Simulation summary

HSE06@PBE predicts that PdBa4O6 (space group R-3c, #167) ((10-10)-plane biaxial strain: +2.4%) has a theoretical VBM–CBM gap of 2.9 eV.

HSE06@PBE predicts that ZnSnS2 (space group Cm, #8) has a theoretical VBM–CBM gap of 1.9 eV.

HSE06@PBE predicts that SnHfO4 (space group R-3m, #166) has a theoretical VBM–CBM gap of 3.9 eV.

PBE predicts that ZnAuNiPd (space group P4222, #93) has a theoretical VBM–CBM gap of 0.0 eV.

HSE03 predicts that TiSiC2 (space group P63mc) has a theoretical VBM–CBM gap of 1.5 eV.

PBE0@PBE predicts that cubic lanthanum aluminum oxide (uniaxial strain ε = +3% along [110]) has a theoretical VBM–CBM gap of 5.5 eV. Experimentally, unstrained LaAlO3 (perovskite, R-3c) has a band gap of 5.6 eV.

HSE06 predicts that YGaAl2N4 (space group Cm) (on the lattice of InGaAl2N4) has a theoretical VBM–CBM gap of 3.6 eV.

PBE0@PBE gives willemite-II trisilicon tetranitride (P = 8 GPa) a theoretical VBM–CBM gap of 6.3 eV. Measurements on Si3N4 (amorphous) at ambient pressure find a band gap of 5.0 eV (stoichiometric).

PBE0@PBE predicts that Zn3Cd3MgO7 (space group Cm, #8) has a theoretical VBM–CBM gap of 2.4 eV.

PBE gives Zn5Ni4Pt (space group C2/m, #12) a theoretical VBM–CBM gap of 0.0 eV.

HSE06@PBE gives ordered Ga0.2Al0.8As (space group Imm2, #44) (uniaxial strain ε = +0.5% along [001]) a theoretical VBM–CBM gap of 2.0 eV.

HSE06@PBE predicts that Al2GaInN4 (space group Cm, #8) has a theoretical VBM–CBM gap of 2.9 eV.

PBE gives LiTaO3 (lithium metatantalate) (space group P4/mbm, #127) a theoretical VBM–CBM gap of 2.4 eV. Experimentally, LiTaO3 (R3c) has a band gap of 4.8 eV (powder, UV-vis diffuse reflectance).

LAK gives ordered W0.5Mo0.5N (space group P-6m2, #187) (P-6m2-ordered, unlike-pair fraction 25%) a theoretical VBM–CBM gap of 0.0 eV.

HSE06@PBE predicts that Cd2Ta2O7 (space group Fd-3m) (+3% uniaxial strain along [110]) has a theoretical VBM–CBM gap of 3.5 eV. When unstrained Cd2Ta2O7 (Fd-3m) is measured, the band gap is 3.35 eV.

GW (G₀W₀@LDA) gives TiSiO4 (space group F-43m) a theoretical VBM–CBM gap of 7.2 eV.

PBE gives trigonal Te (space group P3121) (+2% biaxial strain in the (0001) plane) a theoretical VBM–CBM gap of 0.3 eV. Experimentally, unstrained Te (hexagonal, P3121) has a band gap of 0.33 eV.

PBE gives MgCrF4 (space group Cmmm) a theoretical VBM–CBM gap of 0.0 eV.

HSE06 gives AlBNP (space group Pmm2, #25) a theoretical VBM–CBM gap of 0.8 eV.

PBE+D3 predicts that KO4Cl (space group F-43m, #216) (P = 3 GPa) has a theoretical VBM–CBM gap of 5.0 eV. As measured, KO4Cl (Pnma) at ambient pressure has a band gap of 6.0 eV (approximate value).

PBEsol predicts that Ti2CoCu (space group P4/mmm) (+2% biaxial strain in the (100) plane) has a theoretical VBM–CBM gap of 0.0 eV.

HSE06@PBE gives brownmillerite barium indium oxide (uniaxial strain ε = +2% along [100]) a theoretical VBM–CBM gap of 2.2 eV. Experiment gives Ba2In2O5 (Ima2) an optical gap of 2.94 eV (at an unstated temperature, by diffuse reflectance spectroscopy, on a polycrystal).

PBEsol gives Lu2CsCAs (space group P4mm, #99) a theoretical VBM–CBM gap of 0.5 eV.

B3PW91 predicts that B2 caesium fluoride has a theoretical VBM–CBM gap of 8.5 eV. Measurements on CsF (Fm-3m) find a band gap of 10.0 eV.

RPBE predicts that hcp elemental iron (space group P63/mmc, #194) (remark: not the ground state; doubtful) has a theoretical VBM–CBM gap of 0.0 eV. As measured, Fe (Im-3m) has a band gap of 0 eV (a metal, no gap).

PBE predicts that Cu2SrO3 (space group Cmmm, #65) has a theoretical VBM–CBM gap of 0.0 eV.

HSE06 gives ZnBeO2 (space group P3m1, #156) a theoretical VBM–CBM gap of 2.7 eV.

PBEsol gives a two-dimensional (2D) nanosheet of ordered Sn0.5Ge0.5Se a theoretical VBM–CBM gap of 1.0 eV.

PBEsol gives stannite Cu2CdSnSe4 (space group I-42m) (at 2 GPa) a theoretical VBM–CBM gap of 0.0 eV. When Cu2CdSnSe4 (tetragonal, I-42m) at ambient pressure is measured, the band gap is 0.89 eV.

PBE gives TaNbBa2O6 (space group P4/mmm, #123) a theoretical VBM–CBM gap of 0.0 eV.

HSE06 predicts that TiO2 (space group P3221) has a theoretical VBM–CBM gap of 5.0 eV. In experiments on TiO2 (anatase, I41/amd), the band gap is 3.2 eV.

rVV10 predicts that rutile-type zirconium oxide (space group P42/mnm, #136) has a theoretical VBM–CBM gap of 3.6 eV. Measurements on ZrO2 (phase not stated) find a band gap of 5.8 eV (indirect).